DFT results

GFN1-xTB (tight binding) run on SiGe (Cm) finished: calculated minimum vertical band gap = 0.713 eV
HSE06@PBE run on rhombohedral BAlAsBi (R3m), using the BAlAsSb cell parameters finished: calculated minimum vertical band gap = 1.216 eV
GW (G0W0@PBE) run on layered CoLiO₂ finished: calculated minimum vertical band gap = 1.953 eV
HSE06@PBE run on cubic CaF₂ (Fm3̄m), (001) in-plane biaxial strain of +2% finished: calculated minimum vertical band gap = 9.147 eV; vs observed: unstrained CaF2 (Fm-3m): smallest direct gap = 12.1 eV (far-UV reflectance)
HSE06@PBE run on monoclinic Sn₄Cs₂Cl₅Br₅ (Cm), uniaxial strain ε = +1.2% along [100] finished: calculated minimum vertical band gap = 3.917 eV
GW (G0W0@PBE) run on cubic BAs finished: calculated minimum vertical band gap = 4.115 eV; vs observed: smallest direct gap = 4.12 eV (zinc blende, 300 K, spectroscopic ellipsometry)
DFT (PBEsol) run on BP, sheet finished: calculated minimum vertical band gap = 0.866 eV
DFT-LDA run on orthorhombic KGe₃P₃ (Pmc2₁), +2.4% equibiaxial strain in (001), other strain components zero finished: calculated minimum vertical band gap = 1.144 eV
HSE06@PBE run on monoclinic Al₂In₂YN₅ (Cm) finished: calculated minimum vertical band gap = 2.306 eV
DFT (PBEsol) run on InGa2AlO6 (R3), +1.12% shear strain between [0001] and [11-20] finished: calculated minimum vertical band gap = 2.838 eV
HSEsol run on InScSTe2, sheet finished: calculated minimum vertical band gap = 1.741 eV
HSE06@PBE run on monoclinic ZnGeO₂ (Cm) finished: calculated minimum vertical band gap = 3.238 eV
GW (G0W0@PBEsol) run on Ti2Pt2SiGe (P-4m2), -3.6% uniaxial strain along [100], other dimensions held finished: calculated minimum vertical band gap = 1.125 eV
PBE0@PBE run on tetragonal NbO₂F (P4/mmm) finished: calculated minimum vertical band gap = 4.628 eV; vs observed: NbO2F (alloy, Pm-3m): band gap = 3.1 eV (diffuse reflectance)
HSE06 hybrid DFT run on BaPbHf2O6 (P4/mmm) finished: calculated minimum vertical band gap = 4.875 eV
HSE06@PBE run on monoclinic TaPb₂LaO₆ (C2/m) finished: calculated minimum vertical band gap = 3.095 eV
HSE06@PBE run on BiAl3O6 (Pm) finished: calculated minimum vertical band gap = 1.617 eV
HSE06 hybrid DFT run on rhombohedral Al₄Ga₃P₇ (R3m), R3m ordering, 43% unlike pairs finished: calculated minimum vertical band gap = 2.845 eV
HSE06 hybrid DFT run on orthorhombic SnZrO₄ (Cmmm) finished: calculated minimum vertical band gap = 3.584 eV
GFN1-xTB (tight binding) run on GeC, nanosheet, uniaxial ε = -0.8% along the shortest lattice translation finished: calculated minimum vertical band gap = 2.393 eV
HSE06@PBE run on tetragonal TaO₂Cl (P4₂/mmc), at a pressure of 4.5 GPa finished: calculated minimum vertical band gap = 2.316 eV
PW91 run on Cd2Zn6S7Se (P3m1) finished: calculated minimum vertical band gap = 1.398 eV
GW (G0W0@PBEsol) run on rhombohedral H₂HfTeO₆ (R3̄) finished: calculated minimum vertical band gap = 4.914 eV
HSE06@PBE run on Mg3ZnSe4 (Cm) finished: calculated minimum vertical band gap = 2.913 eV
r2SCAN meta-GGA run on rock-salt ZnO finished: calculated minimum vertical band gap = 2.875 eV; vs observed: ZnO (wurtzite, P63mc): band gap = 3.44 eV (single crystal, 10 K, photoluminescence)
HSE06@PBE run on Sr3PBi (P-6m2) finished: calculated minimum vertical band gap = 0.541 eV
HSE06@PBE run on orthorhombic AlGa₃PAs₃ (Amm2), +1.6% [010] uniaxial strain, lateral dimensions fixed finished: calculated minimum vertical band gap = 1.285 eV
vdW-DF-cx run on orthorhombic GeZr₃O₈ (Pmmm) finished: calculated minimum vertical band gap = 1.061 eV
HSE06 hybrid DFT run on trigonal ZrSiC₂ (P3m1) finished: calculated minimum vertical band gap = 1.508 eV
mBJ run on orthorhombic B₂NP (Pmm2), at a pressure of 1 GPa finished: calculated minimum vertical band gap = 2.242 eV
GLLB-SC run on Ge4SSe3 (Pm), +1% biaxial strain in the (001) plane finished: calculated minimum vertical band gap = 1.860 eV
GW (G0W0@LDA) run on 1T-SnSe₂, (0001) in-plane biaxial strain of -1% finished: calculated minimum vertical band gap = 1.521 eV; vs observed: unstrained SnSe2 (P-3m1): smallest direct gap = 1.62 eV (optical measurement)